Relaxed structures from a DFT study of interstitial Ar in BAs (F-43m)

They can include metastable forms and reference structures, such as a clean host or a free molecule. Learned potentials proposed many of the starting structures, and made any amorphous part.

A periodic cell (ArAs27B27), relaxed in HSE06 with forces of up to 0.25 eV/Å left:
55
Lattice="-7.1767 0 7.1767 0 7.1767 7.1767 -7.1767 7.1767 0" pbc="T T T"
B -2.338 0.09 2.322
B -7.109 4.855 2.318
B -4.803 2.391 2.442
B -2.409 4.788 2.381
As -3.601 3.598 3.586
As -5.96 6.008 3.555
As -8.366 8.415 3.556
B -9.19 5.187 4.369
B -7.227 7.15 4.733
B -4.765 0.015 4.778
B -7.185 2.43 4.78
B -2.392 2.412 4.775
B -4.788 4.805 4.776
B -0.011 4.786 4.779
B -2.413 7.188 4.78
B -4.972 9.403 4.78
As -5.979 3.608 5.966
As -8.363 6.013 5.981
As -3.608 5.995 5.977
As -6.121 8.253 5.987
As -10.767 8.399 5.965
As -8.381 10.769 5.976
As -4.307 10.061 6.678
B -4.782 2.417 7.172
B -7.196 4.766 7.17
B -2.391 4.809 7.162
B -4.822 7.138 7.201
B -9.61 7.181 7.17
B -2.414 9.518 7.226
B -7.236 9.553 7.199
B -4.854 11.957 7.226
As -8.412 3.587 8.34
As -10.787 5.961 8.339
As -13.158 8.393 8.342
As -8.35 13.2 8.312
As -6.009 5.953 8.381
As -3.603 8.34 8.41
As -8.42 8.367 8.379
As -10.758 10.795 8.359
As -6.033 10.769 8.412
B -7.177 2.425 9.537
B -11.949 7.198 9.537
B -7.199 7.176 9.575
B -9.574 9.612 9.577
B -11.939 11.981 9.578
As -8.206 10.827 10.608
As -10.72 13.35 10.61
As -8.395 5.981 10.758
As -10.793 8.375 10.764
As -6 8.375 10.773
As -13.176 10.76 10.763
Ar -10.441 11.119 12.022
As -8.41 8.413 13.131
As -13.133 13.138 13.129
B -7.16 7.209 14.293

A periodic cell (ArAs27B27, charge +2), relaxed in DD-RSH-CAM with forces of up to 0.16 eV/Å left:
55
Lattice="-7.1767 0 7.1767 0 7.1767 7.1767 -7.1767 7.1767 0" pbc="T T T"
B -4.775 4.773 0.02
B -2.46 2.397 0.085
B -7.152 7.088 0.082
B -4.797 2.405 2.411
B -7.139 4.758 2.398
B -2.394 4.818 2.437
B -9.576 7.147 2.428
B -7.196 9.528 2.455
As -5.957 6.038 3.524
As -3.531 3.568 3.571
As -8.383 8.33 3.637
B -4.313 5.226 4.394
B -7.148 7.137 4.827
B -9.574 9.556 4.835
B -4.774 9.566 4.794
B -7.162 11.948 4.795
Ar -5.136 4.629 5.967
As -8.386 5.926 5.98
As -3.288 6.26 5.954
As -10.795 8.332 5.979
As -5.962 8.368 5.977
As -8.353 10.754 5.979
As -6.598 2.946 6.324
B -2.377 4.78 7.148
B -9.563 7.157 7.173
B -4.767 7.182 7.165
B -12.038 9.394 7.24
B -7.164 9.555 7.175
B -7.359 4.691 7.288
As -8.368 8.363 8.34
As -10.826 10.753 8.317
As -5.99 5.921 8.353
As -10.75 5.973 8.371
As -3.613 8.346 8.416
As -5.972 10.749 8.364
As -8.387 13.111 8.41
As -8.475 3.558 8.505
As -13.165 8.274 8.477
B -7.152 7.158 9.512
B -9.581 9.592 9.49
B -11.903 7.185 9.581
B -11.978 11.928 9.568
As -8.3 5.99 10.744
As -5.959 8.317 10.723
As -10.734 8.437 10.734
As -8.418 10.78 10.709
As -13.159 10.743 10.773
As -10.784 13.121 10.76
B -7.207 9.539 11.762
B -9.381 7.351 11.851
B -9.586 11.935 11.967
B -11.972 14.316 11.967
As -10.771 10.751 13.171
As -13.153 13.127 13.171
As -8.366 8.36 13.319

A periodic cell (ArAs27B27, charge +1, net moment 1 μB), relaxed in DD-RSH-CAM with forces of up to 0.16 eV/Å left:
55
Lattice="-7.1767 0 7.1767 0 7.1767 7.1767 -7.1767 7.1767 0" pbc="T T T"
B -2.332 0.094 2.308
B -7.104 4.864 2.306
B -4.805 2.39 2.424
B -2.413 4.786 2.389
As -3.604 3.595 3.585
As -5.961 6.005 3.561
As -8.37 8.414 3.561
B -9.165 5.207 4.363
B -7.244 7.131 4.738
B -4.762 0.02 4.78
B -7.179 2.432 4.783
B -2.401 2.407 4.777
B -4.794 4.797 4.778
B -0.018 4.787 4.783
B -2.412 7.18 4.785
B -4.986 9.387 4.806
As -5.978 3.603 5.974
As -8.379 5.994 6.008
As -3.608 5.985 5.972
As -6.134 8.241 5.992
As -10.771 8.399 5.973
As -8.39 10.77 5.971
As -4.207 10.166 6.632
B -7.159 0.036 7.126
B -4.782 2.417 7.18
B -7.192 4.76 7.18
B -2.396 4.803 7.164
B -4.826 7.133 7.19
B -9.616 7.183 7.178
B -2.397 9.516 7.229
B -7.242 9.551 7.188
B -4.859 11.977 7.229
As -13.157 8.396 8.347
As -8.353 13.197 8.303
As -8.407 3.589 8.359
As -10.787 5.968 8.359
As -6.008 5.954 8.389
As -3.613 8.333 8.396
As -8.419 8.366 8.386
As -10.759 10.793 8.365
As -6.041 10.759 8.398
B -7.176 2.416 9.548
B -11.959 7.201 9.549
B -7.203 7.172 9.577
B -9.571 9.613 9.581
B -11.937 11.982 9.584
As -8.188 10.822 10.603
As -10.722 13.365 10.607
As -8.398 5.978 10.762
As -10.788 8.368 10.774
As -6.003 8.371 10.765
As -13.184 10.764 10.771
Ar -10.458 11.095 11.942
As -8.403 8.404 13.124
As -13.144 13.147 13.121

A periodic cell (ArAs27B27), relaxed in DD-RSH-CAM with forces of up to 0.20 eV/Å left:
55
Lattice="-7.1767 0 7.1767 0 7.1767 7.1767 -7.1767 7.1767 0" pbc="T T T"
B -2.338 0.092 2.32
B -7.107 4.854 2.316
B -4.802 2.392 2.443
B -2.409 4.788 2.382
As -3.601 3.598 3.587
As -5.96 6.008 3.555
As -8.366 8.415 3.555
B -9.192 5.185 4.371
B -7.229 7.148 4.733
B -4.765 0.015 4.778
B -7.185 2.43 4.781
B -2.392 2.413 4.776
B -4.788 4.806 4.777
B -0.011 4.786 4.78
B -2.413 7.187 4.78
B -4.973 9.401 4.777
As -5.978 3.607 5.966
As -8.365 6.011 5.984
As -3.609 5.995 5.977
As -6.122 8.253 5.989
As -10.767 8.399 5.965
As -8.381 10.768 5.976
As -4.307 10.062 6.675
B -4.782 2.417 7.173
B -7.195 4.765 7.172
B -2.392 4.808 7.162
B -4.822 7.138 7.202
B -9.61 7.182 7.172
B -2.413 9.522 7.223
B -7.236 9.553 7.2
B -4.85 11.959 7.224
As -8.412 3.588 8.34
As -10.787 5.961 8.339
As -13.159 8.393 8.342
As -8.351 13.2 8.312
As -6.008 5.953 8.381
As -3.604 8.343 8.407
As -8.421 8.368 8.38
As -10.759 10.794 8.359
As -6.03 10.767 8.409
B -7.177 2.426 9.536
B -11.949 7.197 9.537
B -7.199 7.177 9.575
B -9.574 9.612 9.578
B -11.938 11.981 9.579
As -8.206 10.826 10.608
As -10.721 13.35 10.61
As -8.394 5.982 10.758
As -10.792 8.375 10.764
As -6 8.376 10.773
As -13.176 10.761 10.762
Ar -10.445 11.115 12.024
As -8.411 8.413 13.131
As -13.132 13.137 13.129
B -7.16 7.209 14.293
